Simulation summary

D019 InTi$_3$ (P6$_3$/mmc, hexagonal), Na$_\text{Ti}$ center, Na doping level: 8.33% / HSE06 / DOS near E$_F$ (about ±0.4 eV) 0.763 states/eV per atom
intermetallic CoPd$_5$ (R32, rhombohedral), Ru$_\text{Co}$ center, substituted fraction x = 1/4 / PBEsol / DOS near E$_F$ (about ±0.4 eV) 1.451 states/eV per atom / spin polarization near E$_F$ -31.26 % / M$_{tot}$ per cell 13.92 Bohr magnetons / maximum spin magnetic moment on a single atom 2.208 Bohr magnetons
In2AlP3 (C2) / r²SCAN0 / calculated largest spacing between adjacent energy levels near the Fermi level 3.159 eV / calculated electronic gap between occupied and empty levels 3.159 eV
intermetallic Ag$_3$Sn, (100) film, approximately 9 Å in thickness, {11-20}-oriented with respect to the parent hexagonal axes / r2SCAN (remark: doubtful) / DOS near E$_F$ (about ±0.2 eV) 0.428 states/eV per atom
intermetallic Fe$_3$PtNi$_2$ (Cmmm, orthorhombic), (100)-oriented surface, 7.2 Å thin film / LDA / net spin moment 1.7 μB/atom
intermetallic Ba$_2$SrAg (R3m, rhombohedral), (11$\bar{2}$0)-oriented surface, 6.8 Å thin film / r2SCAN / workfunction 2.5 eV
intermetallic Ti$_4$MnRh$_3$ (P4/mmm, tetragonal), (110)-oriented surface, 8.4 Å thin film / r²SCAN+rVV10 / surface energy 2.5 J m-2
Hf3Ti3CuTe2 (P-62m) / PET-OMAD-S (machine-learned potential) / elastic stiffness coefficient c$_{44}$ 56.94 GPa / maximum phonon frequency at Γ (simulation cell) 242.8 cm⁻¹ / ΔH$_{mix}$ relative to Hf$_6$CuTe$_2$ (P$\bar{6}$2m) and Ti$_6$CuTe$_2$ (P$\bar{6}$2m) 56.34 meV/atom / VRH Poisson's ratio 0.310 / v$_L$ (polycrystal) 4.404 km/s / transverse sound velocity v$_t$ of the polycrystalline aggregate 2.311 km/s
UBiTe (uranium bismuth telluride) (P4/nmm, tetragonal) / PBEsol+SOC / net spin moment 0.7 μB/atom [expt.: saturation moment per atom = 0.7333 μB (single crystal, along c, 2 K, VSM magnetisation against field)]
H$_4$Hg$_2$N$_2$BrCl (Pmm2, orthorhombic) / SG4 (remark: doubtful) / hole eff. mass (directional harmonic avg.) 0.822 mₑ
Ca2AgIn5 (I4/mmm), neutral H interstitial, 32-atom cell / r2SCAN / DOS near E$_F$ (about ±0.4 eV) 0.409 states/eV per atom
intermetallic BaLa$_2$Zn$_3$ (P4/mmm, tetragonal), neutral Zn$_\text{La}$ center, 24-atom simulation cell / PBEsol / DOS near E$_F$ (about ±0.4 eV) 0.911 states/eV per atom